DFT results

| formula | symmetry | case | theory | remark | result | experimental value |
|---|---|---|---|---|---|---|
| C10H22 | P-1 | - | rVV10 | - | bulk modulus 12 GPa | - |
| tetragonal CoNi2Si2 | I4/mmm, no. 139 | lattice fixed to that of WNi2Si2 | rSCAN | - | D(E) averaged from about 0.2 eV below to about 0.2 eV above EF 0.444 states/eV per atom; DOS spin polarization near EF -12.98 %; maximum site-projected spin moment 1.934 Bohr magnetons | - |
| CoPdNi2Si4 | Pm | - | r²SCAN | - | shortest bond length from Si to its first coordination sphere 2.230 angstrom; maximum distance from Si to its first-shell neighbors 2.760 angstrom | - |
| triclinic C10H7Sb3 | P-1, no. 2 | at 1.5 GPa | r²SCAN+D3(BJ) | - | calculated Eg^dir 0.443 eV | - |
| Ni3Sn4 | P-3m1 | - | r²SCAN | - | cell volume per atom 18.9 Å3/atom | Ni3Sn4 (C2/m): volume 17.86 Å³/atom (diffraction) |
| tetragonal Hf2FeSi | I-4m2, no. 119 | - | HSE06 | - | D(E) averaged from about 0.2 eV below to about 0.2 eV above EF 0.508 states/eV per atom | - |
| tetragonal Hf2ZrCo3 | P4/mmm, no. 123 | - | r²SCAN | doubtful | heat of formation -0.40 eV per atom | - |
| MgCdSi2As4 | I-4 | - | PBEsol+D3 | - | heat of formation -0.21 eV per atom | - |
| monoclinic Cd2HgZnSe4 | Pm, no. 6 | - | PET-OMat-S (machine-learned potential) | - | cell volume per atom 28.5 Å3/atom | - |
| tetragonal Pb2SnSiSb4 | I-4, no. 82 | at 3 GPa | HSE12 | - | calculated bandgap energy 0.00 eV | - |
| tetragonal BaMgAuSi2 | I-4m2, no. 119 | - | AM05 | - | cell volume per atom 21.3 Å3/atom | - |
| rhombohedral Ag2MoBr6 | R-3, no. 148 | -0.5% uniaxial deformation along [11-20] | LDA | - | D(E) averaged from about 0.2 eV below to about 0.2 eV above EF 0.526 states/eV per atom; DOS spin polarization near EF 99.80 %; maximum site-projected spin moment 1.731 Bohr magnetons | - |